Within DFT (r2SCAN), holmium oxytelluride (No. 139) is found to have a cell volume per atom of 18.7 Å³/atom.
Within r2SCAN+rVV10, SrOsHgH6 (F-43m) is found to have a cell volume per atom of 10.6 Å³/atom.
Within r2SCAN+rVV10, tritin octafluoride (No. 14) is found to have a cell volume per atom of 15.0 Å³/atom.
Within DFT-LDA, Na2HgPb (No. 216) is found to have a cell volume per atom of 23.3 Å³/atom.
Ca4In3Ge4 (No. 12) was studied in DFT (r2SCAN), where its cell volume per atom equals 24.4 Å³/atom.
Within DFT (r2SCAN), Rb3TlF4 (No. 221) is found to have a cell volume per atom of 22.3 Å³/atom.
Within DFT (r2SCAN), 3R-Nb2CS2 is found to have a cell volume per atom of 16.5 Å³/atom. In experiments on Nb2CS2 (R-3m), the volume is 15.76 Å³/atom (diffraction).
Within DFT (r2SCAN), LiScSe2 (P-3m1) is found to have a cell volume per atom of 22.6 Å³/atom.
Within r2SCAN+D4, Ge2AsP (Pnma) is found to have a cell volume per atom of 23.4 Å³/atom.
Within r2SCAN+rVV10, TlBi (No. 51) is found to have a cell volume per atom of 31.6 Å³/atom.
Pd3CuIn2 (No. 164) was studied in DFT (PBEsol), where its cell volume per atom equals 15.7 Å³/atom.
AgMgInBr6 (No. 146) was studied in optB86b-vdW, where its cell volume per atom equals 28.0 Å³/atom.